First-principles data

1. Be2Zn3S3Se2 in R3m, (0001) in-plane biaxial strain of -0.75%: PET-OMAD-S (machine-learned potential) energy difference ΔE with respect to the unstrained lattice 1.003 meV/atom, average in-plane stress (tensile positive) -1.187 GPa
2. WMo2SnTe8, 2D sheet, ΔL/L0 = +2.25% along the in-plane direction orthogonal to a shortest lattice vector, other dimensions clamped: PBE+D3(BJ) (remark: doubtful) work function 4.56 eV
3. HfMoCN in P3m1, -3.6% biaxial strain in the (0001) plane: SCAN D(E) averaged from about 0.2 eV below to about 0.2 eV above EF 0.776 states/eV per atom, average band velocity magnitude at EF 3.039 10⁵ m/s
4. Ga2PAs in Pmc21, +1.2% uniaxial strain along [010]: DFT-PBE atomic volume 22.4 Å³/atom
5. Sn3Ge4Se7 in C2/m: PET-OMat-S (machine-learned potential) atomic volume 25.0 Å³/atom
6. CuPt-ordered In2PAs: PBE+D3 (remark: doubtful: it includes the strain energy of another functional's geometry) formation enthalpy -0.25 eV atom⁻¹
7. KLiNb2O6 in R32: DFT-PBEsol cell parameter a 5.477 Å, unit-cell edge length c 13.75 Å, calculated density 4.574 g cm⁻³, mean nearest-neighbour distance 2.068 Å, minimum first-shell coordination distance d_min of Nb 1.970 Å, d_max from Nb to its first coordination shell 1.998 Å
8. SmRu3Si2 in P6/mmm: DFT-PBEsol calculated density 8.817 g cm⁻³, mean nearest-neighbour distance 2.541 Å, cell parameter a 5.556 Å, unit-cell edge length c 3.591 Å, ⟨dNN⟩ (Sm site, 20-fold coordination) 3.306 Å
9. Hf2VCN2 in P3m1: r²SCAN+rVV10 D(E) averaged from about 0.2 eV below to about 0.2 eV above EF 0.376 states/eV per atom
10. MgCdSn2O6 in R3, 5 GPa: DFT (LDA) calculated energy band gap 1.71 eV
11. Ba2RuNbO6 in P4/mmm, +1.5% biaxial strain in the (110) plane: LDA (VWN) calculated energy band gap 0.00 eV
12. LiCrO2 in C2/m: PBEsol+U magnetic moment per atom 0.00 μB per atom
13. SiGe7 in Cm, 2 GPa: DFT-PBEsol D(E) averaged from about 0.2 eV below to about 0.2 eV above EF 0.019 states/eV per atom
14. Sr2NbSnO6 in P4/mmm: MACE-MPA-0 (machine-learned potential) atomic volume 13.9 Å³/atom
15. AuZnP3 in C2/m, +3% uniaxial strain along [100], other dimensions held: DFT-PBEsol D(E) averaged from about 0.2 eV below to about 0.2 eV above EF 0.225 states/eV per atom, energy difference ΔE with respect to the unstrained lattice 5.067 meV/atom, uniaxial stress σ (positive in tension) 3.103 GPa
16. SnO2 in P4_2/mnm, fixed WO2 cell: DFT (r2SCAN) calculated energy band gap 2.41 eV [expt.: SnO2 (P42/mnm): band gap 3.5 eV (n-type electrode)]
17. Al3Cu5 in P2/m, fixed Ni3Cu5 cell: revTPSS D(E) averaged from about 0.2 eV below to about 0.2 eV above EF 0.211 states/eV per atom
18. WMoO6, 2D sheet, in-plane strain: +2.4%, biaxial: DFT (r2SCAN) (remark: doubtful) E_vac − E_VBM 8.73 eV
19. InNbO4 in Cmmm: DFT (r2SCAN) calculated density 6.086 g cm⁻³, mean nearest-neighbour distance 2.005 Å, cell parameter a 6.753 Å, lattice parameter b 6.974 Å, unit-cell edge length c 3.148 Å, ⟨dNN⟩ (Nb site, 6-fold coordination) 1.999 Å
20. PdNi6Cu2Sn3 in P-3m1: r²SCAN+rVV10 D(E) averaged from about 0.4 eV below to about 0.4 eV above EF 0.536 states/eV per atom
21. TiTaNb3Ru5 in Pm: DFT-PBE atomic volume 15.7 Å³/atom
22. LaNbO4 in P-4m2: DFT-PBE atomic volume 12.9 Å³/atom [expt.: LaNbO4 (C2/c): volume 13.95 Å³/atom (diffraction)]
23. cubic SrTiO3 in Pm-3m, -3% uniaxial strain along [111]: DFT (LDA) cell parameter a 3.844 Å, calculated density 5.369 g cm⁻³, mean nearest-neighbour distance 2.074 Å, minimum first-shell coordination distance d_min of O 1.922 Å, d_max from O to its first coordination shell 1.922 Å, strain averaged over the two transverse directions 0.793 % [expt.: unstrained SrTiO3 (perovskite, Pm-3m): a = 3.92 Å (cubic or pseudocubic cell), density 5.12 g/cm³ (from unit-cell volume)]
24. RuIrGeSi in P4mm, (001) in-plane biaxial strain of -0.5%: DFT-PBE atomic volume 13.8 Å³/atom
25. InGaNSb in P3m1: DFT (r2SCAN) D(E) averaged from about 0.2 eV below to about 0.2 eV above EF 0.180 states/eV per atom
26. MnSe in P63/mmc, on the lattice of MnTe: MS2 magnetic moment per atom 2.49 μB per atom
27. TiCo in Pm-3m, (001) in-plane biaxial strain of +1.5%: PET-OMat-S (machine-learned potential) energy difference ΔE with respect to the unstrained lattice 4.600 meV/atom, average in-plane stress (tensile positive) 3.645 GPa
28. Ge2As2Te5 in P-3m1, +2.4% equibiaxial strain in (0001), other strain components zero: r²SCAN+rVV10 electron effective mass 0.07 m_0
29. SnGe4Pb in C2: DFT-PBEsol D(E) averaged from about 0.4 eV below to about 0.4 eV above EF 0.300 states/eV per atom
30. Ni6BSi2 in P-62m: DFT (LDA) atomic volume 9.7 Å³/atom [expt.: volume 10.38 Å³/atom (diffraction)]
31. InGa2ScN4 in P3m1, uniaxial strain ε = -1% along [0001]: DFT-PBEsol atomic volume 13.0 Å³/atom
32. InP in P6_3mc, fixed InAs cell: DFT-PBE mean nearest-neighbour distance 2.676 Å, ⟨dNN⟩ (P site, 4-fold coordination) 2.680 Å